DFT results

Crystal & Space group & Case & Theory & Volume [Å³/atom] & expt. \\
\hline
iron antimonate & Cmmm, #65 & -1.2% uniaxial strain along [010] & r2SCAN meta-GGA & 11.0 & - \\
W3MoSe6Te2 & Pmm2, #25 & - & PBE+D3(BJ) & 21.0 & - \\
MoSSe & P-3m1 & +1.5% uniaxial strain along [0001] & PET-OMAD-S+D3(BJ) (machine-learned potential) & 17.7 & - \\
K4FeO3 & C2/m, #12 & - & PBE+U & 22.5 & - \\
Y2O3 & R-3c & - & RPBE & 15.0 & Y2O3 (Ia-3): volume 14.81 Å³/atom (diffraction) \\
HfWN2 & P-6m2, #187 & - & LAK & 11.1 & - \\
delta′-niobium nitride & - & - & GGA-PBE & 10.7 & volume 10.55 Å³/atom (diffraction) \\
ordered Zr0.6Hf0.4O2 & I4/mmm, #139 & at 1.5 GPa & GGA-PBE & 11.0 & - \\
WMo3Se8 & Imm2 & +0.8% biaxial strain in the (010) plane & PBE+D3(BJ) & 20.0 & - \\
GeSSe & P3m1, #156 & - & DFT-LDA & 20.1 & - \\
Ba3HfZr2O9 & Cmmm, #65 & - & PET-OMAD-S (machine-learned potential) & 14.5 & - \\
GeSi2O6 & C2, #5 & - & rigid-ion Morse (force field) & 13.7 & - \\
CaNi2As2 & I4/mmm, #139 & - & SCAN & 16.1 & - \\
pre-perovskite PbTiO3 & I4/m & -1% uniaxial strain along [110] & MACE-MPA-0 (machine-learned potential) & 15.3 & unstrained PbTiO3 (I4/m): volume 14.65 Å³/atom (293 K, diffraction) \\
tetragonal K2SnCl6 & P4/mnc & -3% uniaxial strain along [001] & PET-MAD-S 1.6 (machine-learned potential) & 27.8 & unstrained K2SnCl6 (P4/mnc): volume 27.61 Å³/atom (diffraction) \\
rutile titanium dioxide & - & -1% biaxial strain in the (001) plane & GFN1-xTB (tight binding) & 9.1 & unstrained TiO2 (P42/mnm): volume 10.41 Å³/atom (diffraction) \\